Calculations on NbV3S8 (space group C2/m) with PBEsol yield a calculated E$_g$ of 0.00 eV.

Calculations on ordered InP$_{0.5}$As$_{0.5}$ (space group P$\bar{4}$m2) with PBEsol yield a lowest zone-center optical phonon frequency (negative if imaginary) of 59.08 1/cm.

With MACE-MPA-0 (machine-learned potential), we obtain for Fe$_2$Pt$_3$Ni$_3$ (space group Pmmm) a formation energy of -0.19 eV atom⁻¹.

Calculations on Li$_2$TaNbO$_6$ (space group Pmm2) with r²SCAN yield an atomic volume of 12.3 Å3/atom.

Calculations on CoPd (space group Cmmm) with PBEsol yield a longest Co bond length in the first coordination shell of 2.663 Å.

Calculations on h-BN (space group P63/mmc) (at 1 GPa) with rev-vdW-DF2 (remark: without LO-TO splitting) yield a maximum zone-center phonon frequency (no LO-TO splitting) of 1352 1/cm. In the lab, BN (hexagonal, AA' stacking, P63/mmc) at ambient pressure shows a highest zone-centre phonon of 1367 cm⁻¹ (infrared spectroscopy).

With PBE+U, we obtain for Cs$_3$KV$_2$F$_{12}$ (space group P$\bar{4}$m2) an atomic volume of 20.6 Å3/atom.

Calculations on ordered W$_{0.5}$Mo$_{0.5}$Sb (space group P$\bar{6}$m2) with PBE yield an atomic volume of 20.0 Å3/atom.

With PBE+D3, we obtain for Sn3S5Se (space group Cm) a m$_h$* (harmonic average over directions) of 0.769 mₑ.

With HSE03, we obtain for Sn2GeSeTe2 (space group P-3m1) a calculated minimum vertical band gap of 0.223 eV.

With r²SCAN, we obtain for ordered TiSi$_{0.75}$Ge$_{0.25}$ (space group P2/m) (+2% biaxial strain in the (100) plane, other dimensions held) an average nearest-neighbor distance ⟨d$_{NN}$⟩ of 2.665 Å, a shortest Si–neighbor distance in the first coordination shell of 2.641 Å and a longest Si bond length in the first coordination shell of 3.031 Å.

With r²SCAN, we obtain for Ru$_3$RhCo$_2$Al$_6$ (space group Cmmm) (-0.8% biaxial strain in the (001) plane) an atomic volume of 12.5 Å3/atom.